DFT results

V2GeC MAX phase by r2SCAN+rVV10 => elastic constant C33 313 GPa, elastic constant C44 170 GPa, elastic constant C66 85.9 GPa
sphalerite-type CdTe by RPBE => elastic constant C33 41.1 GPa, elastic constant C44 17.5 GPa, elastic constant C66 17.5 GPa [observed: C44 20.95 GPa (zincblende)]
Ti2AlC MAX phase by r2SCAN => elastic constant C33 293 GPa, elastic constant C44 118 GPa, elastic constant C66 130 GPa
zincochromite (ZnCr2O4) by B3LYP => elastic constant C33 279 GPa, elastic constant C44 99.8 GPa, elastic constant C66 99.8 GPa
cubic perovskite EuTiO3 by RPBE => elastic constant C33 295 GPa, elastic constant C44 90.3 GPa, elastic constant C66 90.3 GPa [observed: C44 116.3 GPa (cubic perovskite, single crystal, 288 K, resonant ultrasound spectroscopy)]
CoSb3 skutterudite by rVV10 => elastic constant C33 167 GPa, elastic constant C44 45.7 GPa, elastic constant C66 45.7 GPa
LiH (Fm-3m) by PBE => elastic constant C33 82.9 GPa, elastic constant C44 48.6 GPa, elastic constant C66 48.6 GPa [observed: C44 46.2 GPa (NaCl type, single crystal, 298 K, 7Li isotope, ultrasonic)]
B1 HfN by r2SCAN+D3 => elastic constant C33 631 GPa, elastic constant C44 127 GPa, elastic constant C66 127 GPa [observed: C44 150 GPa (rock salt)]